DFT results

Crystal, Space group, Case, Method, Remark, Volume [Å³/atom], experiment
KNaAl2Si2, P4mm, -, r²SCAN, -, 23, -
orthorhombic AlGa6AsSb6, "Imm2, orthorhombic", uniaxial strain ε = +1% along [100], HSE06, -, 28, -
magnesium aluminium oxide spinel, -, ε_biax = -2% in the (110) plane, r²SCAN, -, 9, unstrained MgAl2O4 (Fd-3m): volume 9.42 Å³/atom (diffraction)
monoclinic Ni6Zr2HfSc3, "C2/m, monoclinic", ε_biax = +1% in the (001) plane, HSE06, -, 16, -
stannite Cu2HgSiTe4, I-42m, +1.6% uniaxial strain along [100], PBE0+SOC, -, 28, -
monoclinic Pd2Ni2W, "Cm, monoclinic", -, PBEsol, -, 13, -
orthorhombic ordered AlP0.5As0.25Sb0.25, "Pmm2, orthorhombic", at 1 GPa, GFN1-xTB (tight binding), -, 22, -
tetragonal YBaNO, "P4/mmm, tetragonal", -, PBEsol, -, 18, -
rhombohedral IrLaH6, "R-3m, rhombohedral", ε_biax = +1.2% in the (11-20) plane, vdW-DF-cx, -, 9, -
orthorhombic Zr3SeS, "Cmcm, orthorhombic", -, HSE06, -, 21, -
HfZrGe2As2, P4mm, -, WC, -, 18, -
monoclinic ordered Ba0.5Sr0.5CdF4, "Cm, monoclinic", -, SevenNet-l3i5 (machine-learned potential), -, 18, -
cubic ZrNH, "F-43m, cubic", -, r²SCAN, -, 10, -
trigonal MoSnS3Te, "P3m1, trigonal", -, r²SCAN+rVV10, -, 22, -
Sc8Zr2ZnHg, I4/mmm, -, PBEsol, -, 22, -
SrGaAlS4, P4/nbm, -, WC, -, 23, -
rhombohedral RhNb4, "R-3m, rhombohedral", -, r²SCAN, -, 17, -
macedonite (lead(II) titanate), -, ε_biax = -1% in the (110) plane, LDA, doubtful: it relaxed to a cell whose proportions differ from the given one's by over 8%, 12, "unstrained PbTiO3 (P4mm): volume 12.68 Å³/atom (298 K, diffraction)"
monoclinic K4H2ClBr, "P2/m, monoclinic", ε_biax = -3% in the (001) plane, HSE06, -, 28, -
Mg2AuNi, P4/mmm, -, PET-OMat-S (machine-learned potential), -, 16, -
orthorhombic Cu2SiS2Te, "Imm2, orthorhombic", at 8 GPa, PET-OMat-S+D3(BJ) (machine-learned potential), -, 18, -
trigonal ordered Cd0.625Hg0.125Zn0.25Se, "P3m1, trigonal", -, PBEsol, -, 27, -
vacancy-ordered double perovskite cesium hexabromozirconate, -, -, r²SCAN+rVV10, -, 35, -
monoclinic Sn2CdPbSe4, "C2/m, monoclinic", ε_biax = +3% in the (010) plane, HSE06, -, 28, -
rhombohedral NiPt2CoSi2, "R3m, rhombohedral", -, SCAN+rVV10, -, 13, -
tetragonal tricopper diphosphide (Cu3P2), "P-4m2, tetragonal", -, BEEF-vdW, -, 14, -
SrCaPd2Ga2, P-3m1, -, WC, -, 22, -
stannite copper cadmium germanium selenide, "I-42m, tetragonal", ε_biax = -1.2% in the (001) plane, HSE06, -, 23, -
trigonal GaB2P3, "P3m1, trigonal", ε_biax = -1.6% in the (0001) plane, LDA, -, 14, -
monoclinic Cd4Hg2TeSSe4, "Cm, monoclinic", -, HSE06, -, 30, -
hexagonal Al2GaN3, "P63mc, hexagonal", ε_biax = +0.5% in the (0001) plane, PET-OMat-S (machine-learned potential), -, 11, -
GeH3Cl, Cmc21, at 1.5 GPa, HSE06+D3, -, 15, -